Simulation summary

1. NaRuP [P4/nmm]: HSE06 calculated energy band gap 0.00 eV
2. RbTlSe2 [I4/mcm]: PBE calculated energy band gap 1.13 eV
3. Rb4RaU3O12 [Cm], no spin: r2SCAN+rVV10 calculated energy band gap 2.09 eV
4. AlOI [Pca21]: r2SCAN+D4 calculated energy band gap 2.29 eV
5. Ag2ZnCl4 [I-42m]: HSEsol calculated energy band gap 3.76 eV
6. chalcopyrite InAlAs2: HSE06 calculated energy band gap 1.64 eV
7. CoCr3S6 [R3]: r2SCAN calculated energy band gap 0.49 eV
8. AgCdAs [F-43m]: r2SCAN calculated energy band gap 0.00 eV
9. MgVO2(OH)2 [P21/c]: HSE06 calculated energy band gap 2.35 eV
10. perite PbBiO2Cl: HSE06 calculated energy band gap 3.00 eV; vs experiment: optical gap 2.45 eV (at an unstated temperature, by diffuse reflectance, on a powder)
11. ThPtGe [P63mc]: HSE06 calculated energy band gap 0.00 eV
12. HgInAlTe4 [I-4]: HSE06 calculated energy band gap 1.74 eV